First-principles data

With PBEsol, we obtain for HfNb3C4 [Pm-3m] an electron-phonon resistivity at 300 K of 19.4 μΩ·cm.
With TPSS, we obtain for Ca$_3$MgRh$_4$N$_4$ [I$\bar{4}$2m, tetragonal] a D(E) averaged from about 0.4 eV below to about 0.4 eV above E$_F$ of 0.430 states/eV per atom.
Calculations on RbCuS [I4/mmm, tetragonal] with HSE06 yield a theoretical energy gap of 2.63 eV.
Calculations on IrGe$_2$ [Fm$\bar{3}$m, cubic] with LDA yield a D(E) averaged from about 0.2 eV below to about 0.2 eV above E$_F$ of 0.391 states/eV per atom.
With ωB97X, we obtain for Sc$_2$CdO$_4$ [R3m, rhombohedral] (same cell size and shape as Sc$_2$ZnO$_4$) a theoretical E$_g$ (direct) of 9.078 eV.
With r2SCAN, we obtain for Rb$_2$Mg$_2$AsBi [P4mm, tetragonal] a V/N of 32.2 Å^3/atom.
Calculations on CdPb2Zn2Se5 [R3m] with HSE06 yield a theoretical energy gap of 1.49 eV.
Experimentally, MgV2O6 (C2/m) has a highest zone-centre phonon of 925 cm⁻¹ (powder, Raman). Calculations on MgV$_2$O$_6$ [C2/m, monoclinic] with PBEsol (remark: doubtful; without LO-TO splitting) yield a highest optical phonon frequency at Γ of 1010 cm⁻¹.
With LDA, we obtain for RbLiZnF$_6$ [P312, trigonal] (remark: doubtful: the average over energy may be far from the value at the Fermi level itself, and can even change the other way) a D(E) averaged from about 0.2 eV below to about 0.2 eV above E$_F$ of 1.232 states/eV per atom.
Calculations on HfPdNiGa [F$\bar{4}$3m, cubic] with PBEsol yield a K$_0$ of 174 GPa.
With r2SCAN+rVV10, we obtain for HfPt$_4$Se$_9$Te [P3m1, trigonal] (remark: without LO-TO splitting) a highest optical phonon frequency at Γ of 234 cm⁻¹.
With r2SCAN, we obtain for MoAlB$_4$ [P6/mmm, hexagonal] (remark: without LO-TO splitting) a highest optical phonon frequency at Γ of 910 cm⁻¹.
With r2SCAN, we obtain for Ba$_2$Sr$_2$AsSbI$_2$ [P2/m, monoclinic] (same cell size and shape as Ba$_2$Sr$_2$AsSbBr$_2$) (remark: without LO-TO splitting) a highest optical phonon frequency at Γ of 155 cm⁻¹.
Calculations on Si2Ge3C [Cm] with PBEsol yield a heat of formation of 0.20 eV atom⁻¹.
With HISS, we obtain for Sr2WCO6 [P-1] a theoretical E$_g$ (direct) of 3.318 eV, a Voigt–Reuss–Hill shear modulus of 57.77 GPa, a Hill-averaged Young's modulus of 153.8 GPa, a ν$_H$ of 0.331, a longitudinal sound velocity v$_l$ (polycrystalline) of 5.910 km/s and a transverse elastic wave velocity in the polycrystal of 2.970 km/s.
With rVV10, we obtain for BaGa$_2$H$_6$ [R3m, rhombohedral] a V/N of 16.0 Å^3/atom.
Calculations on Cd$_2$HgZnTe$_4$ [R3m, rhombohedral] with Stillinger-Weber (force field) yield a K$_0$ of 46 GPa.
Calculations on MgTi$_5$ [P$\bar{6}$m2, hexagonal] (external pressure of 15 GPa) with HSE06 yield a D(E) averaged from about 0.2 eV below to about 0.2 eV above E$_F$ of 0.483 states/eV per atom.
With r2SCAN, we obtain for Ba$_2$AlNbO$_6$ [P4/mmm, tetragonal] (remark: doubtful) a hole eff. mass (directional harmonic avg.) of 1.445 mₑ.
With MS-B86bl, we obtain for AlPbO3 [P-31m] a theoretical energy gap of 0.22 eV.
Calculations on Ag$_3$AuAl$_4$ [P4/mmm, tetragonal] with PET-OMat-S (machine-learned potential) (remark: without LO-TO splitting) yield a highest optical phonon frequency at Γ of 311 cm⁻¹.
Calculations on Zr2Ir3Al2 [R-3m] (on the lattice of Zr2Ir3In2) with optB88-vdW yield a D(E) averaged from about 0.2 eV below to about 0.2 eV above E$_F$ of 0.359 states/eV per atom.
With PBEsol, we obtain for K6OTe2 [P-3m1] a theoretical energy gap of 1.60 eV.
Calculations on Nb$_2$Mn$_3$Si [R$\bar{3}$m, rhombohedral] with r2SCAN+rVV10 yield a V/N of 13.5 Å^3/atom.